crystal, symmetry, case, lab value, functional, remark, result
CuO, P42/mmc, +1.5% uniaxial strain along [001], unstrained CuO (C2/c): volume = 10.13 Å³/atom (diffraction), PET-OMAD-S (machine-learned potential), -, volume 11 Å³/atom
InP, -, -1.5% biaxial strain in the (001) plane, unstrained InP (F-43m): density = 4.79 g/cm³ (theoretical density), PBEsol, -, mass per unit volume 4.855 g cm⁻³; ⟨dNN⟩ 2.530 angstrom; shortest P–neighbor distance in the first coordination shell 2.530 angstrom; longest center-to-vertex distance in the P coordination polyhedron 2.530 angstrom; out-of-plane strain normal to (001) 1.659 %
Au3Pd, Pmmn, -, -, r2SCAN, -, mass per unit volume 17.13 g cm⁻³; ⟨dNN⟩ 2.832 angstrom; length of lattice vector a 4.789 angstrom; b-axis lattice constant 5.745 angstrom; unit-cell parameter c 4.915 angstrom; average Pd-site bond length (12 nearest neighbors) 2.879 angstrom
cubic LiAg2Al, No. 225, on the lattice of LiAg2In, -, PET-MAD-S 1.6 (machine-learned potential), -, G_Hill 24.48 GPa; E_VRH 59.23 GPa; elastic stiffness coefficient c11 49.04 GPa; elastic stiffness coefficient c12 26.49 GPa; elastic stiffness coefficient c44 40.86 GPa; Poisson's ratio (Voigt–Reuss–Hill average) 0.210
hexagonal TlBiS2, No. 194, on the lattice of TlInS2, unstrained TlBiS2 (R-3m): band gap = 0.4 eV, HSE06, -, calculated band gap Eg 0.0 eV
rhombohedral Sr2Au3Sb3O8, No. 155, on the lattice of Ba2Au3Sb3O8, -, WC, -, electronic density of states near the Fermi level (within about 0.4 eV) 0.381 states/eV per atom
rhombohedral Ti2RuFeO6, No. 146, -, -, PBEsol, -, mass per unit volume 6.051 g cm⁻³; ⟨dNN⟩ 1.934 angstrom; length of lattice vector a 4.781 angstrom; unit-cell parameter c 14.50 angstrom; average Ti-site bond length (6 nearest neighbors) 1.994 angstrom
hexagonal close-packed Ta, -, -, -, r2SCAN, -, electronic density of states near the Fermi level (within about 0.2 eV) 1.228 states/eV per atom; average band velocity magnitude at EF 4.881 10⁵ m/s; total energy with respect to the body-centered cubic phase 296.9 meV per atom
Ba4OBr6, P63mc, -2.25% uniaxial strain along [0001], -, PET-OMat-S (machine-learned potential), -, E(ε) − E(0) 1.484 meV per atom; uniaxial stress σ (positive in tension) -0.595 GPa
cubic W6AlSi, No. 200, -, -, PBE, -, volume 15 Å³/atom
monoclinic Li2CO3, No. 15, -, "optical gap = 7.5 eV (roughly, between 7.1 and 7.6 eV by the onset's assumed shape, at 295 K, by reflection electron energy loss spectroscopy)", HSE06, -, calculated band gap Eg 6.9 eV
cubic Te, No. 221, +1.5% shear strain between [110] and [001], -, PBEsol, -, E(ε) − E(0) 0.006 meV per atom; shear stress σs 0.053 GPa
Zr2FePt3, R-3m, +5.4% shear strain between [0001] and [1-100], -, PBEsol, -, ⟨dNN⟩ 2.657 angstrom; shortest Zr–neighbor distance in the first coordination shell 2.913 angstrom; longest center-to-vertex distance in the Zr coordination polyhedron 3.197 angstrom
orthorhombic ordered TaAs0.5P0.5, No. 44, -3% biaxial strain in the (001) plane, -, RPBE, -, electronic density of states near the Fermi level (within about 0.2 eV) 0.125 states/eV per atom
orthorhombic CdSnO3, No. 29, -, -, MACE-MPA-0 (machine-learned potential), -, lowest optical phonon frequency at Γ (imaginary shown as negative) 76.81 cm^-1
rhombohedral SrCoMn3O8, No. 166, -, -, PBE+U, -, E_f -2.1 eV atom⁻¹
monoclinic ordered Rb0.5Li0.5F, No. 15, -, volume = 15.92 Å³/atom (diffraction), MACE-MPA-0 (machine-learned potential), -, volume 17 Å³/atom
trigonal ordered InP0.5As0.5, No. 156, -, -, HSE06, -, calculated band gap Eg 0.6 eV
trigonal ordered Si0.5Ge0.5, No. 156, -2% uniaxial strain along [0001], "Si0.5Ge0.5 (alloy, amorphous): optical gap = 1.45 eV (film, hydrogenated a-Si,Ge:H, about 50 at.% Ge, glow discharge, Tauc plot)", GFN1-xTB (tight binding), -, calculated band gap Eg 0.2 eV
tetragonal ordered Hf0.5Ti0.5O2, No. 119, -, -, GW (G0W0 from PBEsol), -, calculated lowest direct bandgap 4.429 eV
TiTaSi4, F222, at 16 GPa, -, RPBE, -, electronic density of states near the Fermi level (within about 0.2 eV) 0.240 states/eV per atom
AgNbS3, R3, R3 order with 75% unlike pairs, -, PBEsol, -, mass per unit volume 4.940 g cm⁻³; ⟨dNN⟩ 2.367 angstrom
trigonal VSi5C6, No. 156, spins alternating (0001) planes, -, LDA, -, electronic density of states near the Fermi level (within about 0.4 eV) 0.185 states/eV per atom; maximum site-projected spin moment 0.007 μB
monoclinic HfTaMoC3, No. 12, -, -, r2SCAN, doubtful: it includes the strain energy of another functional's geometry, configurational energy (Imm2 ordering taken as zero) -6.129 meV per atom